DFT results

At the HSE06+D3(BJ) level, W substituting for Mo (WMo) in tetragonal MoO6Sr2Zn (1 in 4) shows a computed widest gap near the Fermi level of 3.750 eV and a computed gap between filled and empty levels of 3.750 eV. In the lab, undoped MoO6Sr2Zn (I4/m) shows a band gap of 2.7 eV (powder, diffuse reflectance).
At the HSE level, H5K3Zn (#140) shows a computed widest gap near the Fermi level of 4.831 eV and a computed gap between filled and empty levels of 4.831 eV.
At the HSEsol level, the neutral Zr self-interstitial (Zr_i) in HfO8TiZr2 (#82) (24-atom cell) shows a computed widest gap near the Fermi level of 2.895 eV and a computed gap between filled and empty levels of 0.505 eV.
At the r²SCAN level, AlInN5Sc3 (#8) shows a computed widest gap near the Fermi level of 1.651 eV and a computed gap between filled and empty levels of 1.651 eV.
At the HSE level, a neutral N vacancy defect (VN) (next to 1 Al, 2 Ga and 1 Sc) in Al2GaN4Sc (#6) (32-atom cell) shows a computed widest gap near the Fermi level of 1.509 eV, a computed gap between filled and empty levels of 0.836 eV, a net spin moment of the cell of 0.999 μB and a largest spin moment on one atom of 0.166 μB.
According to GGA-PBE, N substituting for O (NO) (site 2 of 2) in barium zirconate (BaZrO3) (#65) (under +0.8% of biaxial strain in the (110) plane, 8.33% N) has a computed widest gap near the Fermi level of 2.015 eV and a computed gap between filled and empty levels of 0.134 eV. In experiments on undoped BaZrO3 (cubic perovskite, Pm-3m), the band gap is 5.3 eV.
At the PBE+D3(BJ) level, AlInN2 (#156) shows a computed widest gap near the Fermi level of 0.326 eV and a computed gap between filled and empty levels of 0.326 eV. As measured, Al0.5In0.5N (alloy, wurtzite, P63mc) has an optical gap of 2.56 eV (film, sputtered on sapphire, degenerate n-type 10^20-10^21 cm-3, Burstein-Moss shifted).
At the HSE06@PBE level, a neutral Al vacancy defect (VAl) (4-fold site) in mullite-type Al4Bi2O9 (30-atom cell) shows a computed widest gap near the Fermi level of 1.791 eV, a computed gap between filled and empty levels of 0.721 eV, a net spin moment of the cell of 3 μB and a largest spin moment on one atom of 0.403 μB.
According to AM05, GeSi9 (I-4) has a computed widest gap near the Fermi level of 0.488 eV and a computed gap between filled and empty levels of 0.488 eV.
According to PBE+D3(BJ), S5Se3Sn4 (#156) has a computed widest gap near the Fermi level of 0.272 eV and a computed gap between filled and empty levels of 0.272 eV. In the lab, SnS1.25Se0.75 (alloy, P-3m1) shows an optical gap of 1.71 eV (300 K, piezoreflectance).
At the HSE level, rock-salt tin monoselenide shows a computed widest gap near the Fermi level of 0.334 eV and a computed gap between filled and empty levels of 0.334 eV. In the lab, SnSe (Pnma) shows a band gap of 0.9 eV (indirect).
At the DFT-LDA level, a neutral Se vacancy defect (VSe) (site 5 of 5) in Ga8S3Se5 (#156) (48-atom cell) shows a computed widest gap near the Fermi level of 0.397 eV and a computed gap between filled and empty levels of 0.397 eV.
At the HSE06@PBE level, SeTeZn2 (#156) shows a computed widest gap near the Fermi level of 1.473 eV and a computed gap between filled and empty levels of 1.473 eV. As measured, ZnSe0.5Te0.5 (alloy, F-43m) has a band gap of 2.3 eV.
At the r2SCANh level, neutral La on the Al site (LaAl) in rhombohedral LAO (40-atom cell) shows a computed widest gap near the Fermi level of 5.809 eV and a computed gap between filled and empty levels of 5.809 eV. In experiments on undoped LaAlO3 (R-3c), the band gap is 5.6 eV (single crystal, optical measurement).
At the HSE level, Cd6Se5Te (#156) shows a computed widest gap near the Fermi level of 0.921 eV and a computed gap between filled and empty levels of 0.921 eV.
At the DFT-LDA level, MgCdTe2 (R3m) (under +0.75% of biaxial strain in the (0001) plane ({111} on the underlying cubic axes)) shows a computed widest gap near the Fermi level of 1.105 eV and a computed gap between filled and empty levels of 1.105 eV.
At the r²SCAN level, Ga substituting for Si in β-Si3N4 (P63/m) (1 in 12) (remark: doubtful: the moment doesn't fit the electron count, so bands are partly filled on this k-mesh) shows a computed widest gap near the Fermi level of 4.822 eV and a computed gap between filled and empty levels of 0.000 eV. When undoped Si3N4 (amorphous) is measured, the band gap is 5.0 eV (stoichiometric).
At the r2SCAN+D3(BJ) level, a neutral Hg vacancy in Hg2SO4 (P2/c) (28-atom cell) shows a computed widest gap near the Fermi level of 2.024 eV and a computed gap between filled and empty levels of 2.024 eV.
According to GGA-PBEsol, half-Heusler PtSnTh has a computed widest gap near the Fermi level of 0.683 eV and a computed gap between filled and empty levels of 0.683 eV.
At the PBE+D3(BJ) level, a neutral In vacancy defect (VIn) (site 1 of 2) in indium monosulfide (InS) (#160) (28-atom cell) shows a computed widest gap near the Fermi level of 0.652 eV and a computed gap between filled and empty levels of 0.000 eV. When undoped InS (orthorhombic, Pnnm) is measured, the band gap is 2.07 eV (4.2 K).
According to optB88-vdW, a neutral S-on-Mo antisite (next to 6 Se) in W2Mo3S3Se7 (Cm) (30-atom cell) has a computed widest gap near the Fermi level of 0.273 eV and a computed gap between filled and empty levels of 0.160 eV.
According to HSE06@PBE, the neutral Cd self-interstitial (Cd_i) in cadmium hafnate (CdHfO3) (#155) (30-atom cell) has a computed widest gap near the Fermi level of 1.227 eV and a computed gap between filled and empty levels of 0.696 eV.
According to mBJ, KNaO6Sb2 (#146) has a computed widest gap near the Fermi level of 4.497 eV and a computed gap between filled and empty levels of 4.497 eV.
At the GGA-PBE level, a neutral Si vacancy defect (VSi) in rutile-type silica (24-atom cell) (remark: doubtful: the moment doesn't fit the electron count, so bands are partly filled on this k-mesh) shows a computed widest gap near the Fermi level of 5.522 eV and a computed gap between filled and empty levels of 0.000 eV. Experiment gives undoped SiO2 (P42/mnm) an optical gap of 8.75 eV (single crystal, 290 K, optical absorption threshold).
According to GGA-PBE, GeO6Si2 (#5) has a computed widest gap near the Fermi level of 4.800 eV and a computed gap between filled and empty levels of 4.800 eV.
At the HSE06@PBE level, anatase-type zirconium dioxide (#141) shows a computed widest gap near the Fermi level of 5.892 eV and a computed gap between filled and empty levels of 5.892 eV. As measured, ZrO2 (phase not stated) has a band gap of 5.8 eV (gate oxide).
At the HSE06@PBE level, lutetium tantalate (LuTaO4) (#13) shows a computed widest gap near the Fermi level of 6.319 eV and a computed gap between filled and empty levels of 6.319 eV.
According to HSE, 2H-MoSe2 (P63/mmc) has a computed widest gap near the Fermi level of 1.364 eV and a computed gap between filled and empty levels of 1.364 eV. In experiments on it, the band gap is 1.1 eV (n-type).
At the PBE0+D3(BJ)-ATM level, Ti substituting for Bi (TiBi) (site 1 of 2) in AlBi2GaO6 (#146) (1 in 8) (remark: doubtful) shows a computed widest gap near the Fermi level of 3.354 eV.
At the HSE level, neutral Sn on the Ge site (SnGe) in GeSiSn2 (#160) (28-atom cell) shows a computed widest gap near the Fermi level of 0.468 eV and a computed gap between filled and empty levels of 0.468 eV.
According to HSE, As substituting for Se (AsSe) in antifluorite lithium selenide (1 in 16) has a computed widest gap near the Fermi level of 3.014 eV, a computed gap between filled and empty levels of 0.000 eV, a net spin moment of the cell of 1 μB and a largest spin moment on one atom of 0.301 μB.
At the DFT-LDA level, a neutral Hf vacancy defect (VHf) in tetragonal hafnia (under +1% of biaxial strain in the (001) plane, 24-atom cell) shows a computed widest gap near the Fermi level of 3.567 eV and a computed gap between filled and empty levels of 0.000 eV. As measured, undoped HfO2 (phase not stated) has a band gap of 6.0 eV.